Calculated properties

Cd3Zn2Te5 (space group I-4m2) by DFT (r2SCAN) → calculated smallest direct gap 1.297 eV; vs observed: Zn0.40Cd0.60Te (alloy, F-43m): band gap = 1.84 eV (film, 4.5 K, exciton photoluminescence plus binding energy)
In2SeS (space group Pmn21), (110) surface, 7.6 Å film by hybrid DFT (HSE06) → calculated smallest direct gap 1.458 eV
barium zirconium nitride BaZrN$_{2}$ (space group P4/nmm), (100) surface, t$_{film}$ = 10.3 Å by hybrid DFT (HSE06) → calculated smallest direct gap 2.019 eV; vs observed: bulk BaZrN2 (P4/nmm): smallest direct gap = 1.99 eV (298 K, diffuse reflectance)
hexagonal BaBr2 (space group P-62m), (10-10) surface, 7.3 Å film by vdW-DF-cx → calculated smallest direct gap 4.795 eV
calcium magnesium germanide CaMgGe (space group Pnma), (001) surface, t$_{film}$ = 12.4 Å by hybrid DFT (HSE06) → calculated smallest direct gap 0.341 eV
potassium iridium sulfide KIrS$_{2}$ (space group R-3m) by DFT (r2SCAN) → calculated smallest direct gap 1.664 eV
ordered BiSbS$_{1.5}$Te$_{1.5}$ (space group P2/m), nanosheet, number of layers: 3 by HSE06+D3 → calculated smallest direct gap 0.525 eV
AgHS (space group Aem2) by evGW0@r²SCAN → calculated smallest direct gap 3.722 eV
β-Be$_{3}$N$_{2}$ by DFT (PBEsol) → calculated smallest direct gap 4.653 eV; vs observed: Be3N2 (Ia-3): band gap = 3.8 eV (film, ellipsometry)
Sn$_{2}$GeSe$_{3}$(11-20) (space group P3m1), t$_{film}$ = 6.2 Å by HISS → calculated smallest direct gap 1.490 eV
zirconium platinum selenide ZrPtSe$_{4}$ (space group C2/m), nanosheet, number of layers: 2 by DFT-LDA → calculated smallest direct gap 0.485 eV
CsSnFBr2 (space group P21/m), (010) surface, 10.9 Å film by DFT (PBEsol) → calculated smallest direct gap 2.457 eV
potassium palladium telluride K$_{2}$Pd$_{3}$Te$_{4}$ (space group Fmmm), (001) surface, t$_{film}$ = 20.2 Å by DFT-LDA → calculated smallest direct gap 0.474 eV
HfTiTe4 (space group Imma), (110) surface, 5.5 Å film by hybrid DFT (HSE06) → calculated smallest direct gap 1.168 eV
potassium thallium bromide K$_{2}$TlBr$_{3}$ (space group Immm), (010) surface, t$_{film}$ = 6.5 Å by hybrid DFT (HSE06) → calculated smallest direct gap 4.957 eV
bismuth indium selenide BiInSe$_{3}$ (space group Pnma), (010) surface, t$_{film}$ = 6.1 Å by hybrid DFT (HSE06) → calculated smallest direct gap 2.258 eV
potassium bromide KBr$_{3}$ (space group R-3m), (11-20) surface, t$_{film}$ = 10.6 Å by HISS → calculated smallest direct gap 3.700 eV
α-Rb$_{2}$Te(110) (space group Pnma), t$_{film}$ = 9.4 Å by WC → calculated smallest direct gap 1.807 eV
HgB2C8N8 (space group P-3m1), sheet, 1 layer by HSE12+SOC → calculated smallest direct gap 6.910 eV
Cd$_{6}$S$_{5}$Te(100) (space group C2), t$_{film}$ = 6.3 Å by HSE06@PBE → calculated smallest direct gap 2.291 eV
BeAg2I4(101) slab (space group I-42m, No. 121), 5.6 Å thick film by DFT-LDA → calculated smallest direct gap 2.795 eV
strontium oxide SrO, (10-11)-oriented film, around 15 Å in thickness by HSE12 → calculated smallest direct gap 3.553 eV
Sn$_{3}$HfS$_{4}$Se$_{4}$ (space group Cm), nanosheet, layer number N = 1 by HSEsol+SOC → calculated smallest direct gap 1.246 eV
ordered Ga$_{0.2}$Al$_{0.8}$As$_{0.4}$Sb$_{0.6}$ (space group Cm) by DFT-LDA → calculated smallest direct gap 0.735 eV
MgBeSn2As4 (space group I-4), (100) surface, 8.7 Å film by DFT (r2SCAN) → calculated smallest direct gap 0.886 eV
MgCuP (space group P63mc), (11-20) surface, 9.9 Å film by DFT (r2SCAN) (remark: doubtful: the cells may differ in a second way, such as a distortion that only some of them made, so their differences needn't come from the stated change) → calculated smallest direct gap 0.972 eV
ZrSHBr (space group R3m), sheet, 2 layers by rVV10 → calculated smallest direct gap 0.697 eV
Sn$_{2}$ZrS$_{2}$Se$_{4}$ (space group Cm) by HSE06+D3 → calculated smallest direct gap 1.551 eV
Mg2Cd3STe4 (space group R3m) by hybrid DFT (HSE06) → calculated smallest direct gap 1.758 eV
ordered YSc$_{1.5}$Ga$_{0.5}$N$_{3}$(100) (space group C2/m), t$_{film}$ = 20.6 Å by hybrid DFT (HSE06) → calculated smallest direct gap 1.346 eV
Al$_{2}$GaPSb$_{2}$(010) (space group Cm), t$_{film}$ = 8.4 Å by hybrid DFT (HSE06) → calculated smallest direct gap 1.643 eV
Si(311), 9.8 Å thick hydrogen-passivated film by LAK → calculated smallest direct gap 2.062 eV; vs observed: bulk Si (diamond, Fd-3m): smallest direct gap = 3.4 eV (approximate)